Compound; Space group; System; Method; Remark; Result; experiment
SiGe3O8; P3m1; -; MACE-MPA-0+D3(BJ) (machine-learned potential); -; E_form -1.98 eV per atom; -
hexagonal WVSe₂Te₂; P6̄m2; substitutional S impurity at the Se site, on 1 of 8 sublattice sites; LDA; -; "mean density of states in a window of roughly ±0.4 eV centred on EF 0.410 states/eV per atom; spin polarization around the Fermi energy -16.95 %; total magnetic moment per cell 2.848 Bohr magnetons; maximum atom-resolved spin moment 0.770 Bohr magnetons"; -
gallium arsenide (GaAs); -; (110) face, 10.2 Å thick; PET-OMAD-S (machine-learned potential); -; γ_surf 0.65 J/m2; surface energy 0.73 J/m² (single crystal, (110) face, indentation bend fracture)
indium phosphide (InP); -; neutral missing P atom, calculated in a cell of 32 atoms; PBE0; -; calculated energy of the lowest unoccupied state relative to the highest occupied state 0.000 eV; -
rhombohedral ordered Hf₀.₅Zr₀.₅C; R3̄m; neutral Hf-on-Zr antisite, calculated in a cell of 28 atoms; PBEsol; -; mean density of states in a window of roughly ±0.4 eV centred on EF 0.158 states/eV per atom; -
monoclinic intermetallic NiCu₅ (010); C2/m; 3.6 Å thick; MACE-MPA-0 (machine-learned potential); -; γ_surf 1.53 J/m2; -
trigonal ordered Zn₀.₅Mg₀.₅Se₀.₅Te₀.₅; P3m1; neutral Mg-on-Zn antisite, relative to the pure elements, supercell of 36 atoms; rSCAN; doubtful: it includes the strain energy of another functional's geometry; E_f -1.48 eV; -
trigonal magnesium cadmium zinc oxide (MgCdZnO₃); P3m1; (112̄0) face, 9.4 Å thick; r2SCAN; -; CBM depth below vacuum 4.04 eV; -
CsCl-type potassium bromide; -; neutral H at an interstitial site, 32-atom supercell, K-rich conditions; MACE-MPA-0+D3(BJ) (machine-learned potential); doubtful; E_f 1.81 eV; -
Li2ZnVO4; P-6m2; neutral Li vacancy, 32-atom cell; LDA+U; -; mean density of states in a window of roughly ±0.4 eV centred on EF 0.115 states/eV per atom; -
tetragonal strontium zirconium tin oxide (Sr₂ZrSnO₆); I4/m; neutral missing Zr atom, relative to the pure elements, supercell of 40 atoms; PET-OMat-S (machine-learned potential); -; E_f 16.11 eV; -
hexagonal manganese palladium germanide (MnPdGe); P6̄2m; -; AM05; -; atomic volume 14.2 Å³ per atom; volume 15.17 Å³/atom (diffraction)
Y3AlO6; Cm; (010) surface, 6.9 Å film; PBEsol; -; IP 4.86 eV; -
trigonal Hf₂TiS₃Se₃; P3m1; substitutional P impurity at the S site (site 2 of 3), 16.7% P-doped; PBE+D3(BJ); -; calculated energy of the lowest unoccupied state relative to the highest occupied state 0.000 eV; -
monoclinic ordered In₀.₃₇₅Al₀.₁₂₅Ga₀.₅As; Pm; -; PET-OMAD-S (machine-learned potential); -; E_form -0.27 eV per atom; -
NiCuAl; P3m1; Cd substituting for Cu, 11.1% Cd; LDA; -; mean density of states in a window of roughly ±0.4 eV centred on EF 0.548 states/eV per atom; -
rock salt indium nitride (001); -; 18.6 Å thick; LDA; doubtful: it includes the strain energy of another functional's geometry; γ_surf 1.10 J/m2; -
rhombohedral iron vanadium oxide (FeVO₃); R3c; -; r2SCAN; -; "mean density of states in a window of roughly ±0.4 eV centred on EF 0.707 states/eV per atom; spin polarization around the Fermi energy 17.68 %; maximum atom-resolved spin moment 3.876 Bohr magnetons"; -
orthorhombic silica (SiO₂); Pna2₁; (010) face, 14.1 Å thick; PBE; -; IP 8.10 eV; SiO2 (amorphous): ionisation energy 9.4 eV
tetragonal intermetallic Mn₂ZnAl (110); P4/mmm; 3.8 Å thick; PBEsol; -; γ_surf 2.06 J/m2; -
PbSnSSe; R3m; -; PBE; -; "a-axis length 4.265 angstrom; lattice constant c 21.02 angstrom"; -
B2 nickel monoaluminide; Pm3̄m; substitutional Zn impurity at the Ni site, on 1 of 16 sublattice sites; PBE; -; "a-axis length 2.905 angstrom; average of the 8 shortest interatomic distances from the doping site 2.587 angstrom; change in average atomic volume 1.295 %"; -
hexagonal titanium vanadium silicide (Ti₃V₂Si₃); P6₃/mcm; substitutional W impurity at the vanadium site, on 1 of 8 sublattice sites; PBEsol; -; substitutional energy 0.60 eV; -
monoclinic titanium chromium nitride (Ti₃Cr₂N₅); C2/m; -; PET-OMat-S (machine-learned potential); -; E_form -1.25 eV per atom; -
monoclinic ordered TiNiGe₀.₅Si₀.₅ (010); P2₁/m; 3.7 Å thick; LDA; -; mean density of states in a window of roughly ±0.2 eV centred on EF 0.878 states/eV per atom; -
B1 zirconium carbide; -; -; LDA; -; mean density of states in a window of roughly ±0.4 eV centred on EF 0.160 states/eV per atom; -
trigonal ordered GaP₀.₅As₀.₅; P3m1; neutral As self-interstitial, calculated in a cell of 36 atoms; PBEsol; -; maximum host-atom displacement Δr_max 1.236 angstrom; -
cubic Ti₄C₃N; Pm3̄m; -; LDA; -; "mean density of states in a window of roughly ±0.4 eV centred on EF 0.221 states/eV per atom; VRH shear modulus G 221.6 GPa; polycrystalline Young's modulus (Hill) 533.9 GPa; excess enthalpy over a mechanical mixture of Fm3̄m TiN and Fm3̄m TiC -34.00 meV per atom; polycrystalline Poisson's ratio ν (Hill average) 0.204; polycrystalline longitudinal sound velocity 10.62 km s⁻¹"; -
tetragonal intermetallic RuFe₂Ni₃ (110); P4/mmm; 7.1 Å thick; PBE; -; "mean density of states in a window of roughly ±0.2 eV centred on EF 1.098 states/eV per atom; spin polarization around the Fermi energy -21.69 %; maximum atom-resolved spin moment 2.918 Bohr magnetons"; -
rhombohedral GeSb₂Se₂Te₂; R3̄m; neutral Se-on-Te antisite, calculated in a cell of 28 atoms; LDA; doubtful: the cells may differ in a second way, such as a distortion that only some of them made, so their differences needn't come from the stated change; mean density of states in a window of roughly ±0.4 eV centred on EF 0.282 states/eV per atom; -
stannite Cu2CdSnSe4; I-42m; neutral Se-on-Cu antisite, 32-atom cell; vdW-DF-cx; -; calculated energy of the lowest unoccupied state relative to the highest occupied state 0.000 eV; -
monoclinic Ge₂SiC₃ (010); Cm; 9.6 Å thick; RPBE; -; IP 4.52 eV; -